Simulation summary

Calculations on cadmium metastannate (C2/m, #12) with mBJ yield an electron effective mass m* of 0.29 m_e. Calculations on MnPb2S3 (C2/m, #12) ((100) biaxial strain, ε = +1.6%) with PBE yield a maximum site-projected spin moment of 4.215 μB. With PET-OMAD-S (machine-learned potential), we obtain for Y3In5N8 (Cmm2) (-1.2% biaxial strain in the (001) plane) a cell volume per atom of 13 Å^3/atom. With PBEsol, we obtain for ordered CsTa0.5Nb0.5O3 (Fm-3m, #225) an electron effective mass m* of 0.39 m_e. Calculations on magnesia with GW (G0W0@PBE) yield a theoretical bandgap energy of 7.3 eV. Experimentally, it has a band gap of 7.8 eV (direct). Calculations on ordered Sr0.5Ca0.5O (R-3m, #166) with MACE-MPA-0 (machine-learned potential) yield a formation energy per atom of -2.9 eV/atom. Calculations on tetragonal tungsten disilicide (I4/mmm, #139) with WC yield a mean density of states in a window of roughly ±0.2 eV centred on EF of 0.084 states/eV per atom. Calculations on rock-salt silver monofluoride with PBEsol yield a cell volume per atom of 15 Å^3/atom. In the lab, AgF (Fm-3m) shows a volume of 14.89 Å³/atom (diffraction). With LDA, we obtain for PtTiS2Se2 (P-3m1, #164) (+3% biaxial (0001) strain at constant perpendicular cell length) a theoretical bandgap energy of 0.0 eV. With PBE, we obtain for ordered Mg0.2Zn0.8O (R3m, #160) (-2.25% biaxial (0001) strain at constant perpendicular cell length) an average nearest-neighbor distance ⟨dNN⟩ of 1.966 Å, a shortest O–X distance (X in the first shell) of 1.950 Å and a distance from O to its farthest first-shell neighbor of 1.977 Å. With GW (G0W0@PBE), we obtain for cuprite (dicopper oxide) (at 4 gigapascals) a theoretical minimum direct band gap of 1.198 eV. In experiments on Cu2O (cuprite, Pn-3m) at ambient pressure, the band gap is 2.1 eV. Calculations on MgPb2S2Se (P-3m1, #164) ((0001) biaxial strain, ε = +3%) with r2SCAN+rVV10 yield a total energy per atom referenced to zero strain of 11.96 meV per atom and an avg. in-plane stress (+ = tension) of 2.612 GPa. Calculations on ScKBr4 (Cmmm, #65) (sheared by +1.5% between the [001] and [100] axes) with PBE yield a theoretical minimum direct band gap of 2.401 eV. Calculations on ZnHg2S2Se (P3m1, #156) with r2SCAN yield a cell volume per atom of 25 Å^3/atom. With PBE+D3(BJ), we obtain for InLiBr4 (Cmmm, #65) a hole effective mass (harmonic mean over directions) of 1.180 m_e. Calculations on SnTiCo (P63/mmc, #194) with PBE yield a mean density of states in a window of roughly ±0.2 eV centred on EF of 0.877 states/eV per atom.